Simulation summary

OsB2 (space group P63/mmc, No. 194)
functional: r2SCAN meta-GGA
volume: 9.0 Å³/atom
experiment: OsB2 (Pmmn): volume = 9.14 Å³/atom (diffraction)

Zn3W3O8 (space group Cm, No. 8)
functional: r²SCAN+U
volume: 11.2 Å³/atom